Simulation summary

With AMSET (on r²SCAN's bands), we obtain for LiCdZnInTe4 (I-4) (light: lamp, lifetime: 1, gap: HSE06, bands: semilocal, shift: -0.07) (remark: with an input set by hand) an electron mobility (μ_e) of the cell's absorber of 280.0 cm²/(V s) and a hole mobility in the cell of 39.9 cm²/(V s). With r²SCAN+rVV10, we obtain for BaC (Amm2) a crystallographic density D_x of 4.28 g/cm3, a cohesive energy of the solid of 5.01 eV atom⁻¹ and a total density of states (TDOS) at E_F of 0.464 per eV per atom. Calculations on BiWTa6 (Pm-3) with r2SCAN meta-GGA yield a shear modulus G of 90.3 GPa and a Young's modulus of 236 GPa. Calculations on InScSe3 (I4mm) with r²SCAN+rVV10 yield a mean atomic volume of 25 Å3/atom. With r²SCAN+U+rVV10, we obtain for VSbO4Se (P2_12_12) an enthalpy of formation of -1.4 eV atom⁻¹. With r²SCAN+U+rVV10, we obtain for FeKH4P4O14 (P-1) a net spin moment of 0.0 μB per atom. Calculations on Ga5TiO4 (P-3m1) with r2SCAN meta-GGA (remark: the magnetic order is undecided) yield a net spin moment of 0.0 μB per atom. With r2SCAN meta-GGA, we obtain for Cr2BaTe4 (P2_1/m) (remark: the magnetic order is undecided) a net spin moment of 0.9 μB per atom. With r2SCAN meta-GGA, we obtain for Ruddlesden–Popper Ti2Sr3O7 (I4/mmm) a calculated band gap E_g of 2.4 eV. Experimentally, it has a band gap of 3.44 eV (powder, 295 K, diffuse reflectance). Calculations on Si3O6Br (C2/m) with a fit to the RPA's screening (on r²SCAN's bands) yield an inverse screening radius of 1.22 Å⁻¹. With r²SCAN+rVV10, we obtain for the (100) surface of P3O7 (Pnma) a surface energy γ of 0.4 J/m2. With r2SCAN meta-GGA, we obtain for the (210) surface of Nb3Zn (Pm-3n) a surface energy γ of 2.2 J/m2. With DFT (PBEsol), we obtain for SnCo4Sc2Ge (P4/mmm) a crystallographic density D_x of 7.96 g/cm3, a decomposition energy (negative if stable) of 54 meV per atom and a total density of states (TDOS) at E_F of 0.36 per eV per atom. Calculations on Ta2Mn4O9(0001) (P-3c1) with r²SCAN+U yield an E_vac − E_VBM of 4.4 eV. With r2SCAN meta-GGA, we obtain for Mn4MoTa3 (Im-3m) a crystallographic density D_x of 12.86 g/cm3, a decomposition energy (negative if stable) of 111 meV per atom, a cohesive energy of the solid of 5.31 eV atom⁻¹ and a total density of states (TDOS) at E_F of 0.38 per eV per atom. Calculations on MoZr2O7 (P2_1/c) with r²SCAN+rVV10 yield an enthalpy of formation of -3.1 eV atom⁻¹.